formula  space group  system  method  remark  highest-frequency Γ mode without LO–TO splitting [cm⁻¹]  expt.
Ti3PtSe8  P-3m1  -  r2SCAN+D3(BJ)  without LO-TO splitting  311  -
GeIBr2  C2/m  under 6 GPa pressure  r2SCAN+D3(BJ)  without LO-TO splitting  339  -
Ruddlesden-Popper Ba2RuO4  -  -  SevenNet-l3i5 (machine-learned potential)  without LO-TO splitting  428  -
SrZn3S4  P4/mmm  -  PET-OMAD-S (machine-learned potential)  without LO-TO splitting  381  -
NiPtCu8  P4/m  -  PET-MAD-S 1.6 (machine-learned potential)  without LO-TO splitting  242  -
Zr5Al  Cmmm  -  DFT-PBEsol  without LO-TO splitting  252  -
ordered In0.5Ga0.5Te  P3m1  -  rVV10  without LO-TO splitting  229  -
ZnAlAsSe  R3m  -  DFT-PBEsol  without LO-TO splitting  363  -
Mg4SnGeO8  F-43m  -  DFT-PBEsol  without LO-TO splitting  749  -
SiO2  P6322  -  r2SCAN+D4  without LO-TO splitting  1275  SiO2 (rutile (stishovite), P42/mnm): highest zone-centre phonon 967 cm⁻¹ (Raman scattering)
TiCoSi  P4/nmm  under 15 GPa pressure  DFT-r2SCAN  without LO-TO splitting  477  -
Si4CGe3  P3m1  -  DFT-r2SCAN  without LO-TO splitting  714  -